DFT results

cotunnite-type SnCl2 / LDA / TDDFT absorption depth at 30.4 nm 70.9 nm / TDDFT absorption depth at 58.4 nm 15.5 nm / TD-DFT reflectivity R at λ = 30.4 nm 0.15 % / TD-DFT reflectivity R at λ = 58.4 nm 3.8 % / optical penetration depth at 30.4 nm divided by that at 58.4 nm 4.6
Na2LiNbSe4 (space group C2) / r2SCAN+rVV10 / calculated density 4.11 g/cm³ / energy relative to competing phases 20 meV/atom / E_coh per atom 3.83 eV per atom
Sr3Si3H2 (space group No. 63) / PBEsol / formation energy from the elements -0.46 eV per atom
Pt2CuS4 (space group No. 10) / HSE06 / theoretical VBM–CBM gap 0.90 eV
ordered KMg0.5Hg3.5 (space group No. 127) / r²SCAN / formation energy from the elements -0.19 eV per atom
half-Heusler SnIrNb / PET-OMAD, quasi-harmonic to first order (on a structure that the potential relaxed and DFT didn't) / orientationally averaged coefficient of linear thermal expansion α at 300 K from a machine-learned interatomic potential 5.8 ppm/K / mean linear thermal expansion coefficient from 300 to 1000 K predicted by a machine-learning potential 6.0 ppm/K / average Grüneisen parameter at 300 K from a machine-learning potential 1.52 / axial thermal expansivity along a at T = 300 K using a machine-learned force field 5.8 ppm/K / linear thermal expansivity parallel to b at T = 300 K (machine-learned force field) 5.8 ppm/K / thermal expansion coefficient along the c axis at 300 K from a machine-learned potential 5.8 ppm/K
SbB3O6 (space group No. 5) / r2SCAN+rVV10 / cell volume per atom 10.7 Å³ per atom
C14 Laves phase Pb2K / PBEsol with the coupling to phonons / γ 4.48 mJ/(mol K²)
Sn3TaS2 (space group R3m) / optB86b-vdW / calculated density 7.22 g/cm³ / electronic DOS g(E_F) 0.38 per eV per atom
ordered Hg0.5Zn0.5I2 (space group No. 115) / rev-vdW-DF2 / calculated density 5.59 g/cm³ / energy relative to competing phases 6 meV/atom
MoNbAgO6 (space group No. 2) / r²SCAN / net magnetization 0.00 Bohr magnetons per atom
Be3HgTe4 (space group No. 121) / HSE06 / theoretical minimum direct band gap 2.32 eV
PbMgCa (space group No. 129) / PBE / calculated density 5.21 g/cm³ / energy relative to competing phases 17 meV/atom / E_coh per atom 2.54 eV per atom / electronic DOS g(E_F) 0.20 per eV per atom
double perovskite WMgSr2O6 (space group No. 87) / HSE06 / net magnetization 0.00 Bohr magnetons per atom
SnNaAs (space group No. 186) / r²SCAN / formation energy from the elements -0.42 eV per atom
BiBr2Cl (space group No. 63) / HSE06+D3 / net magnetization 0.00 Bohr magnetons per atom
LiTaH4 (space group P4/mmm), element: H / PET-MAD, harmonic, on a structure that the potential relaxed and DFT didn't / frequency of the softest zone-centre optic mode with a machine-learning interatomic potential (negative when imaginary) 245 cm⁻¹ / highest Γ-point phonon frequency without LO-TO splitting (machine-learning potential) 1625 cm⁻¹ / minimum phonon frequency over cell-doubling q-points with a machine-learned interatomic potential (negative values denote imaginary frequencies) 45 cm⁻¹ / imaginary soft-mode frequency from an ML potential (most negative value, 0 if none) 0 cm⁻¹ / MLIP maximum phonon frequency 1680 cm⁻¹ / ⟨ω_ph⟩ (ML potential) 893 cm⁻¹
TaNaO3 (space group No. 160) / r2SCAN+rVV10 / net magnetization 0.00 Bohr magnetons per atom
brucite Mg(OH)2 (space group P-3m1) / rev-vdW-DF2 / cell volume per atom 8.1 Å³ per atom; vs observed: volume = 8.20 Å³/atom (diffraction)
PtBr2 (space group No. 58) / r²SCAN / cell volume per atom 28.8 Å³ per atom
Na7P5O16 (space group No. 1) / r2SCAN+rVV10 / theoretical minimum direct band gap 4.68 eV
SbB4As3O16 (space group No. 81) / r2SCAN+rVV10 / formation energy from the elements -1.83 eV per atom
Sr2PmAlO5 (space group P4mm) / r²SCAN / calculated density 5.86 g/cm³ / energy relative to competing phases 4 meV/atom
RbGeCl2F (space group No. 8) / r2SCAN, of the electrons alone, at long wavelengths / Δn 0.322 / optical index n 1.744
TlLiCs2F6 (space group No. 166) / HSE06 / theoretical minimum direct band gap 5.46 eV
Y2CaTe3 (space group No. 71) / r2SCAN+rVV10, from the optical spectrum / free-carrier plasma energy 4.41 eV
Ti6Cd6TeO20 (space group No. 1) / at 0 K, r2SCAN / largest linear electro-optic coefficient at constant strain 26.12 pm/V / constant-strain n³r normalised by the permittivity along the field for the most favourable direction 7.19 pm/V / maximum n³r (clamped) 317.7 pm/V
Zn4HgNa (space group No. 187) / r²SCAN / cell volume per atom 18.2 Å³ per atom
RbF·H2O (space group No. 62) / r²SCAN / calculated density 2.95 g/cm³ / energy relative to competing phases -12 meV/atom / E_coh per atom 3.63 eV per atom
NaLiMg2H6 (space group R3) / PBEsol / calculated density 1.36 g/cm³
CaGeTe2 (space group Pm) / Boltzmann transport at a constant relaxation time (r2SCAN's bands fitted to HSE06's, with spin-orbit coupling) / n-type PF_max (600 K, τ = 10 fs) 30.5 μW/(cm K²) / n-type PF_max (best axis, 600 K, τ = 10 fs) 45.3 μW/(cm K²) / peak thermoelectric power factor (PF) for holes at 600 K with a constant relaxation time of 10 fs 23.2 μW/(cm K²) / doping-optimized p-type power factor along the most favorable axis at 600 K for a 10 fs scattering time 46.4 μW/(cm K²) / electron m*_cond at n = 10²⁰ cm⁻³ and 600 K 0.33 m₀ / S (n-type, 10²⁰ cm⁻³, 600 K, constant τ) -162 uV/K
Pd2ZrK2 (space group No. 129) / r²SCAN / cell volume per atom 40.4 Å³ per atom